Simulation summary

rock salt MgO, under uniaxial strain of +1% in the [111] direction; rigid-ion Morse (force field); cell volume per atom: 9.6 Å3/atom [experimental value: unstrained MgO (Fm-3m): volume 9.28 Å³/atom (77 K, diffraction)]
monoclinic Ag2CuTeS3I (Cm, #8); PET-MAD-S 1.6 (machine-learned potential); cell volume per atom: 24.8 Å3/atom
rhombohedral zirconium tin sulfide ZrSn3S8 (R-3m, #166); GGA-PBE; calculated direct band gap: 0.736 eV
MnFe4Co3 (Pm), -1.5% uniaxial strain along [001]; r²SCAN; net spin moment: 2.37 Bohr magnetons per atom
orthorhombic Fe2MnPd2Ni3 intermetallic (Pmm2, #25); PET-OMat-S (machine-learned potential) (remark: not the ground state); cell volume per atom: 12.7 Å3/atom
tetragonal titanium iron tin carbide Ti2Fe4SnC (P4/mmm, #123), under 12 GPa; revTPSS; cell volume per atom: 11.0 Å3/atom
osbornite (TiN), under 6 GPa; GGA-PBE; cell volume per atom: 9.4 Å3/atom [experimental value: TiN (Fm-3m) at ambient pressure: volume 9.49 Å³/atom (diffraction)]
monoclinic Ni3Cu5 intermetallic (Cm, #8); EAM (force field); lowest ω_opt(Γ) (< 0 if imaginary): 110.4 cm^-1